Crystal, Symmetry, Case, Theory, Result, measured
Ba2ThS6, "P42/nmc, No. 137", -, r2SCAN+rVV10, crystallographic density D_x 4.80 g/cm3; energy relative to competing phases -3 meV per atom; cohesive energy 5.20 eV per atom, -
Rb2Ga2Sb2O7, P-3m1, -, r2SCAN, maximum phonon frequency ω_max at the Gamma point (no NAC) 915 1/cm; position of the strongest Raman peak between 120 and 400 cm⁻¹ 295 1/cm; dS/dΩ of the strongest Raman line within 120–400 cm⁻¹ 55.8 10⁻⁹ per cm and steradian; total Raman scattering efficiency in the 120–400 cm⁻¹ range (excluding LO modes) 102.7 10⁻⁹ per cm and steradian; integrated intensity of the strongest Raman peak between 120 and 400 cm⁻¹ relative to the whole spectrum 17 %, -
LaRhZn2Al2, "Cmmm, No. 65", -, r2SCAN, ρ(300 K) for 8 nm × 8 nm wire from r2SCAN 36.7 uOhm cm, -
chalcopyrite CaGeN2, -, -, r2SCAN with independent particles and HSE06's gap, ion-clamped dielectric constant within the independent-particle approximation (IPA) 4.91; Abbe number 26.4; spread in the absorption edge across light polarizations 0.70 eV; abs. coeff. (589 nm) 0.00 per μm, -
Mg2SnSiP4, "I-4, No. 82", -, r2SCAN, formation enthalpy -0.47 eV per atom, -
CsCu3S2, "P-3m1, No. 164", -, HSE06, calculated direct band gap 2.86 eV, -
MgMnI6, "R3, No. 146", -, r2SCAN+rVV10, electron effective mass m* 1.27 mₑ, -
KAlSiTe4, "P4/nbm, No. 125", -, DD-r2SCANH with spin-orbit coupling, calculated bandgap 1.99 eV, -
Sb2SiS4F4, "C2, No. 5", -, HSE06, calculated bandgap 2.04 eV, -
SnClF, "Pnma, No. 62", -, r2SCAN, optical dielectric constant 3.91, -
Sr2H2IBr, "P21/m, No. 11", -, r2SCAN+rVV10, crystallographic density D_x 4.52 g/cm3; energy relative to competing phases 12 meV per atom; cohesive energy 3.41 eV per atom, -
NiSbTe, P3m1, "wavelength: 633, thickness: 10", PBE, lowest plasma energy ħω_p over all polarisations 4.16 eV; spectral reflectance at 633 nm 67 %; plasmonic figure of merit −ε′/ε″ at 633 nm 0.43; CIELAB lightness 85; a* -1; b* 6, -
HfZrZnN, "Cmcm, No. 63", -, r2SCAN, net magnetization 0.00 μ_B/atom, -
Zn2PoO3Br2, Pccn, -, r2SCAN+rVV10, lowest Γ-point optical vibrational wavenumber 15 1/cm; maximum zone-center phonon frequency with LO-TO splitting 735 1/cm; smallest eigenvalue of the total (electronic + ionic) static dielectric tensor 8.66, -
Ba4ThTi3O12, "R3m, No. 160", -, PBEsol, net magnetization 0.00 μ_B/atom, -
TaSbO4, "C2/c, No. 15", -, HSE06, atomic volume 13.7 Å3/atom, TaSbO4 (Pnna): volume 13.37 Å³/atom (diffraction)
Na2PbSnF6, "R3, No. 146", -, r2SCAN, calculated bandgap 4.18 eV, -
TlAsO3, "R-3, No. 148", -, HSE06, calculated bandgap 4.24 eV, -
Li12Zn3Al3Sn2, R3m, -, PBEsol, calculated bandgap 0.00 eV, -
blue gold (AuIn2), -, -, PBEsol, atomic volume 23.3 Å3/atom, volume 22.91 Å³/atom (diffraction)
Li2CaGeO4, "I-42m, No. 121", -, r2SCAN, optical dielectric constant 3.12; lowest optical phonon frequency 185 1/cm; maximum zone-center phonon frequency with LO-TO splitting 819 1/cm; 1/ε_∞ − 1/ε_0 0.215, -
Ti4CdInC2, "P-6m2, No. 187", -, PBEsol, net magnetization 0.00 μ_B/atom, -
CsGaO2, "I-42d, No. 122", -, HSE06, calculated bandgap 4.95 eV, -
AcI3, "P63/m, No. 176", -, r2SCAN+rVV10, net magnetization 0.00 μ_B/atom, -
RbB2F7, "C2/c, No. 15", -, HSE06, calculated direct band gap 10.53 eV, -
KSbTe2, P63/mmc, -, r2SCAN+rVV10, net magnetization 0.00 μ_B/atom, -
SrGaN, "P4/nmm, No. 129", -, r2SCAN, formation enthalpy -0.72 eV per atom, -
HfTiMo, "Imma, No. 74", -, isotropic Eliashberg theory in PBEsol, superconducting critical temperature T_c from the isotropic Eliashberg equations 4.4 K, -
HfAs2, Pnma, -, r2SCAN+rVV10, atomic volume 18.6 Å3/atom, -
VSbO4, "P21/m, No. 11", -, "r2SCAN, of the electrons alone, at long wavelengths", double refraction 0.335; n 2.142, -
Lu2CdS4, "Fd-3m, No. 227", -, r2SCAN+rVV10, net magnetization 0.00 μ_B/atom, -
TlVO2F2, P21, -, r2SCAN, atomic volume 15.7 Å3/atom, -